With DFT-r2SCAN, we obtain for HfFe4P2 in P42/mnm a formation enthalpy of -0.6 eV per atom.
With r²SCAN+rVV10, we obtain for Fe1 Sc1 Se3 in Fmm2, orthorhombic a formation enthalpy of -1.1 eV per atom.
Calculations on NbAl12 in Im-3 with DFT-r2SCAN yield a density of 3.12 g/cm3, an E<sub>hull</sub> (compound itself excluded from the hull) of 84 meV/atom, an energy of cohesion of 3.87 eV per atom and a total density of states (TDOS) at E<sub>F</sub> of 0.54 per eV per atom.
With DFT-r2SCAN, we obtain for Al6 Co7 Mn1 in R-3, rhombohedral a magnetic moment of 0.4 μB per atom.
With DFT-r2SCAN, we obtain for Ca1 O5 Sc2 Sr1 in P2<sub>1</sub>/c, monoclinic a formation enthalpy of -3.5 eV per atom.
Calculations on Ge3 Ir4 in P2<sub>1</sub>/m, monoclinic with PET-MAD, harmonic, on a structure that the potential relaxed and DFT didn't yield a lowest Γ-point optical phonon frequency from a machine-learned potential (negative if imaginary) of 13 cm-1, a highest zone-centre mode wavenumber from an ML force field neglecting LO/TO splitting of 286 cm-1, a lowest phonon frequency at cell-doubling wavevectors from a machine-learning potential (negative if imaginary) of 7 cm-1, a largest imaginary phonon frequency from a machine-learning potential (given as negative, 0 if none) of 0 cm-1, an upper limit of the phonon spectrum predicted by an ML potential of 286 cm-1 and an average phonon frequency from a machine-learning interatomic potential of 147 cm-1.
With r²SCAN+U, we obtain for iron(II) oxide in P2<sub>1</sub>/c, monoclinic a max. atomic moment of 3.30 μ_B, a saturation magnetic polarisation J<sub>s</sub> of 0.00 T and a min(E<sub>non</sub>-FM) − E<sub>FM</sub> of -81.6 meV per magnetic atom. Experiment gives FeO (Fm-3m) an ordered moment of 4.03 μB (for Fe, for the composition Fe₀.₉₉O, at 8 K, by neutron diffraction, on a powder).
With r²SCAN+rVV10, we obtain for As1 Hg1 Na1 in Pnma, orthorhombic a modulus of elasticity in shear of 17 GPa and a Young modulus of 46 GPa.